Computed values

Q: What does r2SCAN+rVV10 give for ZrS2IBr (space group #2)?
A: The calculated least direct gap is 1.64 eV and the calculated band gap with spin-orbit coupling is 1.55 eV.

Task: estimate the HSE06 result for SrIr2P2 (space group #154).
Answer: calculated least direct gap 0.62 eV, calculated band gap with spin-orbit coupling 0.51 eV and calculated least direct gap with spin-orbit coupling 0.52 eV

Task: estimate the HSE06 result for TlNiSbCl6 (space group P312).
Answer: calculated least direct gap 3.29 eV and calculated band gap with spin-orbit coupling 3.09 eV

Task: estimate the r2SCAN result for LaPrNd2O4Se3 (space group #38) (remark: 4f levels left out).
Answer: calculated least direct gap 1.72 eV

Task: estimate the HSE06 result for Rb2AuGaH6 (space group #8).
Answer: calculated least direct gap 4.88 eV, calculated band gap with spin-orbit coupling 4.69 eV and calculated least direct gap with spin-orbit coupling 4.73 eV

Task: estimate the HSE06 result for KNaGdNbO5 (space group P4/nmm).
Answer: calculated least direct gap 4.73 eV

Task: estimate the r2SCAN result for RbRhF6 (space group R-3).
Answer: calculated least direct gap 0.41 eV

Q: What does HSE06 give for SnTc(PO4)2 (space group #12)?
A: The calculated least direct gap is 3.19 eV.

Task: estimate the HSE06 result for Cs2LaYSe4 (space group #10).
Answer: calculated least direct gap 2.73 eV, calculated band gap with spin-orbit coupling 2.59 eV and calculated least direct gap with spin-orbit coupling 2.59 eV

Q: What does HSE06 give for InTi2Cl8 (space group #12)?
A: The calculated least direct gap is 0.30 eV.

Task: estimate the HSE06 result for BaInAsO (space group Pmc21).
Answer: calculated least direct gap 1.50 eV and calculated band gap with spin-orbit coupling 1.07 eV

Q: What does HSE06 give for Li2Ba3Cd2As4 (space group P-3m1)?
A: The calculated least direct gap is 1.03 eV and the calculated band gap with spin-orbit coupling is 0.91 eV.

Q: What does HSE06 give for Sr2ZrTe4 (space group #55)?
A: The calculated least direct gap is 0.85 eV, the calculated band gap with spin-orbit coupling is 0.65 eV and the calculated least direct gap with spin-orbit coupling is 0.65 eV.

Task: estimate the HSE06 result for SrHoCuS3 (space group #63) (remark: 4f levels left out).
Answer: calculated least direct gap 2.46 eV

When LaTmS3 (Pnma) is measured, the band gap is 1.6 eV (diffuse reflectance).
Task: estimate the HSE06 result for LaTmS3 (space group Pnma) (remark: 4f levels left out).
Answer: calculated least direct gap 1.60 eV

Task: estimate the HSE06 result for TaNS (space group R-3m).
Answer: calculated least direct gap 1.53 eV, calculated band gap with spin-orbit coupling 1.42 eV and calculated least direct gap with spin-orbit coupling 1.42 eV

Task: estimate the HSE06 result for Na2BeSiS4 (space group I-4).
Answer: calculated least direct gap 4.86 eV and calculated band gap with spin-orbit coupling 4.86 eV

Q: What does HSE06 give for RbBeScO3 (space group #11)?
A: The calculated least direct gap is 5.88 eV and the calculated band gap with spin-orbit coupling is 5.79 eV.

Q: What does HSE06 give for LiTiBr4 (space group P2/m)?
A: The calculated least direct gap is 2.80 eV.

Task: estimate the HSE06 result for parafransoletite (Ca3Be2(HPO4)2(PO4)2·4H2O).
Answer: calculated least direct gap 7.34 eV and calculated band gap with spin-orbit coupling 7.31 eV

Task: estimate the HSE06 result for GdPSe3S (space group #2).
Answer: calculated least direct gap 2.22 eV

Q: What does r2SCAN+U give for AgCoF4 (space group #14)?
A: The calculated least direct gap is 0.64 eV.

Q: What does HSE06 give for NaGd(SO4)2·H2O (space group P3221)?
A: The calculated least direct gap is 7.77 eV.

Task: estimate the HSE06 result for CsBaCrO4 (space group #11).
Answer: calculated least direct gap 2.36 eV

Task: estimate the r2SCAN+rVV10 result for Cs2CoFeSe4 (space group #70).
Answer: calculated least direct gap 0.41 eV

Q: What does HSE06 give for NiPd2O2(SeO4) (space group #15)?
A: The calculated least direct gap is 1.00 eV.

Task: estimate the HSE06 result for BaHfF6 (space group #225).
Answer: calculated least direct gap 9.11 eV, calculated band gap with spin-orbit coupling 9.10 eV and calculated least direct gap with spin-orbit coupling 9.10 eV

Q: What does r2SCAN give for CsNaH2 (space group P4/nmm)?
A: The calculated least direct gap is 3.49 eV.

Task: estimate the HSE06 result for Cs3La3US8 (space group #166).
Answer: calculated least direct gap 2.53 eV

Task: estimate the HSE06 result for PmOI (space group #129) (remark: 4f levels left out).
Answer: calculated least direct gap 4.72 eV, calculated band gap with spin-orbit coupling 4.28 eV and calculated least direct gap with spin-orbit coupling 4.39 eV

Task: estimate the HSE06 result for MgCrV(PO4)2F2 (space group #2).
Answer: calculated least direct gap 3.28 eV

Task: estimate the HSE06 result for Ca2MgGe2O7 (space group #113).
Answer: calculated least direct gap 5.51 eV and calculated band gap with spin-orbit coupling 5.39 eV